Na2TcI6 [C2/m, No. 12]
functional: r2SCAN+rVV10
total magnetic moment per atom: 0.00 μ_B/atom

NaEuPO4 [Ama2, No. 40]
functional: r2SCAN
ρ_calc: 4.80 g/cm^3
energy above the lowest-energy combination of other phases: 35 meV/atom
atomisation energy per atom: 5.37 eV/atom

CaGd2TlN [P4/mmm]
functional: r2SCAN
largest atomic magnetic moment: 6.98 Bohr magnetons
saturation magnetization: 0.00 T
unsigned degree of spin polarisation at E_F: 12 %
ferromagnetic stabilization energy relative to the lowest competing magnetic order: -2.8 meV per magnetic atom

K2PtI6 [R-3]
functional: r2SCAN+rVV10
volume per atom: 37.5 Å³/atom
experiment: K2PtI6 (P4/mnc): volume 37.90 Å³/atom (diffraction)

Cu2SiTe3 [C2221, No. 20]
functional: r2SCAN
total magnetic moment per atom: 0.00 μ_B/atom

Ag2BaO4 [I41/a, No. 88]
functional: PBE
formation energy per atom: -0.95 eV/atom

NaPr2RuO6 [P21/c, No. 14]
functional: r2SCAN
ρ_calc: 6.36 g/cm^3
energy above the lowest-energy combination of other phases: -38 meV/atom

Ca2RhOsO6 [P21/c, No. 14]
functional: r2SCAN
ρ_calc: 6.81 g/cm^3
energy above the lowest-energy combination of other phases: 7 meV/atom
atomisation energy per atom: 5.50 eV/atom

beta-NaCaAlF6
functional: GW (G0W0@r2SCAN)
calculated bandgap energy: 12.48 eV

CsCr2F6 [C2, No. 5]
functional: PBE+U
ρ_calc: 3.31 g/cm^3

HfNi2B2C [I4/mmm, No. 139]
functional: r2SCAN
formation energy per atom: -0.44 eV/atom

Ca2EuMg2 [P42/mnm, No. 136]
functional: PBE
total magnetic moment per atom: 0.00 μ_B/atom

Mg4P2Te [R-3m]
functional: HSE06
calculated smallest direct band-gap energy E_g,dir: 2.51 eV
ρ_calc: 3.20 g/cm^3
energy above the lowest-energy combination of other phases: 42 meV/atom

Ba2LaCuTe4 [I-42d, No. 122]
functional: PBE
calculated bandgap energy: 0.96 eV

Zr3N2Se2I2 [P-3m1]
functional: HSE06
calculated bandgap energy: 0.78 eV

cubic calcium ferrate(IV)
functional: r2SCAN
calculated bandgap energy: 0.00 eV

BaMo2O5(SeO3)2 [Cmc21, No. 36]
functional: r2SCAN
total magnetic moment per atom: 0.00 μ_B/atom

TlCrBrCl2 [Cmcm, No. 63]
functional: r2SCAN
largest atomic magnetic moment: 3.36 Bohr magnetons
saturation magnetization: 0.00 T
ferromagnetic stabilization energy relative to the lowest competing magnetic order: -65 meV per magnetic atom

LiYMg2 [Fm-3m, No. 225]
functional: r2SCAN
shear elastic modulus: 12 GPa
Young modulus: 31 GPa

CsFeCrO4 [P31c]
functional: PBE
calculated bandgap energy: 0.00 eV

KMnFeF7 [C2/c, No. 15]
functional: r2SCAN+U
largest atomic magnetic moment: 3.99 Bohr magnetons
saturation magnetization: 0.00 T
ferromagnetic stabilization energy relative to the lowest competing magnetic order: -24 meV per magnetic atom

platinum tetrabromide (PtBr4) [I41/a, No. 88]
functional: r2SCAN+rVV10
volume per atom: 28.4 Å³/atom

Ba2OsO5 [Cmcm], no spin
functional: PBE
formation energy per atom: -2.01 eV/atom

Sr2BiSb2 [I4/mmm]
functional: r2SCAN
total magnetic moment per atom: 0.00 μ_B/atom

Ca2NBr [R-3m]
functional: r2SCAN
ρ_calc: 3.55 g/cm^3
energy above the lowest-energy combination of other phases: -126 meV/atom
atomisation energy per atom: 4.21 eV/atom

Li4MgSe3 [Imm2, No. 44]
functional: HSE06
total magnetic moment per atom: 0.00 μ_B/atom

Cd3Co3Fe2O12 [Ia-3d]
functional: r2SCAN+U
total magnetic moment per atom: 0.95 μ_B/atom

ThIBr [R3m, No. 160]
functional: r2SCAN+D4
formation energy per atom: -1.44 eV/atom

Cs2CaOsH6 [Fm-3m, No. 225]
functional: r2SCAN
bulk modulus K: 42 GPa

CaMgCu [Pnma]
functional: PBE
ρ_calc: 3.08 g/cm^3
energy above the lowest-energy combination of other phases: -3 meV/atom
atomisation energy per atom: 2.45 eV/atom
N(E_F): 0.53 per eV per atom

α-Sr2CrO4
functional: r2SCAN
largest atomic magnetic moment: 1.59 Bohr magnetons
saturation magnetization: 0.00 T
unsigned degree of spin polarisation at E_F: 0.0 %
ferromagnetic stabilization energy relative to the lowest competing magnetic order: -15 meV per magnetic atom

La2U3O12 [P-3m1, No. 164]
functional: r2SCAN
total magnetic moment per atom: 0.00 μ_B/atom